First-principles data

Compound; Symmetry; Case; lab value; Theory; Cell volume per atom [Å3/atom]
Ta3NbC4; Cmmm, no. 65; -; -; MACE-MPA-0 (machine-learned potential); 11
AuNi3Sn4; C2/m; -; -; MACE-MPA-0 (machine-learned potential); 19
Ru2Cu5Al5; R3, no. 146; under biaxial strain of +2% in the (0001) plane; -; DFT (PBE); 14
ZrMo3Te8; Pm, no. 6; +2.4% [001] uniaxial strain; -; rVV10; 28
SrCo2ZrO6; P4/mmm, no. 123; under 3 GPa; -; DFT (PBEsol); 10
YNi2Ge2; I4/mmm, no. 139; -; -; CHGNet 0.3.0 (machine-learned potential); 16
ZrNb4C2N3; R3m; -; -; DFT (PBE); 11
niobium nitride (NbN); Fm-3m, no. 225; -; volume 10.47 Å³/atom (diffraction); r2SCAN meta-GGA; 11
Ag3Zn3Pb2; Pmm2, no. 25; -; -; r2SCAN meta-GGA; 20
MgTiSe3; P4mm; -; -; r2SCAN+D3(BJ); 29
ZrTi3O8; C222; +1.5% uniaxial strain along [010]; -; GFN1-xTB (tight binding); 11
SrPbSn2O6; P4/mmm, no. 123; -; -; r2SCAN meta-GGA; 13
B4As3Sb; Cm, no. 8; under biaxial strain of -1% in the (001) plane; -; DFT-LDA; 14
Ba3BPO3; P63/mmc, no. 194; under biaxial strain of -1% in the (0001) plane; unstrained Ba3BPO3 (P63/mmc): volume 22.13 Å³/atom (diffraction); DFT (PBE); 23
boron arsenate (BAsO4); P21, no. 4; under 15 GPa; BAsO4 (P3121) at ambient pressure: volume 10.25 Å³/atom (diffraction); DFT (PBEsol); 10
RuCoSi2; P4/mmm; -1.5% biaxial strain in the (001) plane; -; DFT (PBEsol); 11
CdO; F-43m; -; CdO (Fm-3m): volume 12.95 Å³/atom (diffraction); PBEsol+D3; 16
Pt2Pd2GeSi3; Pm, no. 6; -2.25% [010] uniaxial strain; -; DFT (PBEsol); 15
TiVGe2Si2; C2; -; -; DFT (PBEsol); 14
cubic barium zirconate; Pm-3m, no. 221; under biaxial strain of +2% in the (111) plane; unstrained BaZrO3 (Pm-3m): volume 14.73 Å³/atom (diffraction); MACE-MPA-0 (machine-learned potential); 16
indium disilicate (In2Si2O7); C2/m, no. 12; -; volume 11.89 Å³/atom (300 K, diffraction); DFT-LDA; 12
Ge3Si3N8; R3; +1.6% biaxial strain in the (0001) plane; -; PET-MAD-S 1.6 (machine-learned potential); 11
Si6Ge5Sn; P3m1, no. 156; +1% [0001] uniaxial strain; -; PET-OMat-S (machine-learned potential); 23
IrPtCoAl3; P4mm, no. 99; -0.8% [100] uniaxial strain; -; DFT (PBEsol); 13
S2MoO9; P4/mmm, no. 123; -; -; DFT (PBEsol); 12
Tl3GeF7; P4/mbm; -; -; r2SCAN meta-GGA; 17
Ba3HfTi2O9; Amm2, no. 38; +1.2% [001] uniaxial strain; -; SevenNet-l3i5+D3(BJ) (machine-learned potential); 14
Zr2Ta3N5; R-3m, no. 166; under 20 GPa; -; DFT (PBEsol); 10
CaFeNbO5; Cc; -; -; PBE+U; 14
cubic lead titanate; Pm-3m, no. 221; under 12 GPa; PbTiO3 (P4mm) at ambient pressure: volume 12.62 Å³/atom (298 K, diffraction); MS2; 12
Fe3Co2Ni7; Pmm2, no. 25; under biaxial strain of +3.6% in the (001) plane; -; EAM (force field); 11
AuAgBrI; P3m1, no. 156; -; -; PET-MAD-S 1.6+D3(BJ) (machine-learned potential); 29